DFT results

hexagonal lanthanum(III) chloride, at 8 gigapascals by revPBE -> calculated band gap 4.13 eV; vs observed: LaCl3 (P63/m) at ambient pressure: optical gap = 6.53 eV (10 K, luminescence excitation spectrum)
NiMnP2S6 (C2), (001) plane strained biaxially by -1.2% by rev-vdW-DF2 -> longest distance from S to its first shell of neighbours 2.041 Å, strain normal to the (001) plane 0.519 %
C14 Zn2Ti, (0001) plane strained biaxially by +3% by optB86b-vdW (remark: doubtful) -> density of states within about 0.4 eV of the Fermi level 1.116 states/eV per atom
Ti7NiSi8 (Cm) by DFT-PBE -> volume 14.7 Å³/atom
RuTaCN (P4/mmm) by PET-MAD-S 1.6 (machine-learned potential) (remark: without LO-TO splitting) -> top optical phonon 432 cm-1
NbTaTiN3 (P3m1), at 20 gigapascals by WC -> calculated band gap 0.00 eV
lutetium orthoaluminate (LuAlO3) (R3m) by DFT-PBEsol -> bulk modulus 191 GPa
ZnCa2O2Cl2 (I4/mmm), at 15 gigapascals by PBEsol+D3 (remark: without LO-TO splitting) -> top optical phonon 756 cm-1
Cu2Ni2Co (R3m) by SevenNet-l3i5 (machine-learned potential) -> elastic constant C44 54.27 GPa
PtSSe, sheet by MS2 -> calculated band gap 0.00 eV
hexagonal lanthanum(III) oxide, (0001) plane strained biaxially by -0.8% by HSE06@PBE -> calculated band gap 5.80 eV; vs observed: unstrained La2O3 (P-3m1): band gap = 5.5 eV
tetragonal PdBi2 by r²SCAN+rVV10 -> lowest optical phonon at the zone centre (negative if imaginary) 37.62 cm⁻¹
Ag3Li3NAs (P3m1) by DFT-r2SCAN -> density of states within about 0.2 eV of the Fermi level 0.089 states/eV per atom
anti-NiAs-type niobium mononitride by DFT-r2SCAN -> volume 10.7 Å³/atom; vs observed: volume = 10.55 Å³/atom (diffraction)
AgIrW2 (Pmm2), at 12 gigapascals by DFT-PBE -> longest distance from Ir to its first shell of neighbours 2.819 Å, change in volume -4.014 %
Zn3S2Se (P3m1), -3% biaxial strain in the (0001) plane by PBE+D3(BJ) -> calculated smallest direct gap 1.622 eV
MgZnTe2 (P-4m2) by GW (G0W0@PBE) -> calculated band gap 2.34 eV
ReIrLi2O6 (R-3) by revTPSS (remark: doubtful: it includes the strain energy of another functional's geometry) -> energy of formation -1.42 eV/atom
ordered Mg0.5Zn0.5Se0.75Te0.25 (P3m1), in the Mg2Cd2Se3Te lattice by PBE0 -> calculated band gap 2.14 eV
Sc2InAlO6 (P-6m2) by SevenNet-l3i5+D3(BJ) (machine-learned potential) -> lowest optical phonon at the zone centre (negative if imaginary) -77.42 cm⁻¹
wüstite (ferrous oxide), starting from the I4/mmm structure by CHGNet 0.3.0 (machine-learned potential) -> volume 10.6 Å³/atom; vs observed: volume = 10.12 Å³/atom (298 K, diffraction)
wurtzite MgTe (P63mc), +2.4% uniaxial strain along [0001], other dimensions held by DFT-PBE -> energy relative to the unstrained cell 3.356 meV/atom, uniaxial stress, positive in tension 1.311 GPa
CrTiPb2O6 (P4/mmm) by TPSS -> net moment 0.20 μB/atom
ordered HfNiGe0.5Si1.5 (Pm) by DFT-PBE -> energy of formation -0.42 eV/atom